First-principles data

AM05 gives trigonal ordered InAs₀.₅Sb₀.₅ (P3m1) (at 4.5 GPa) a V/N of 29.2 Å^3/atom. optB88-vdW gives 3R-MoSSe (R3m) a V/N of 19.9 Å^3/atom. When unstrained TiFeO3 (R-3) is measured, the volume is 10.53 Å³/atom (diffraction). PET-OMat-S (machine-learned potential) gives TiFeO3 (R3c) (+1.5% biaxial strain in the (0001) plane) a V/N of 11.0 Å^3/atom. PBE+U gives monoclinic Bi₂Cr₄O₁₁ (C2/m) a V/N of 11.9 Å^3/atom.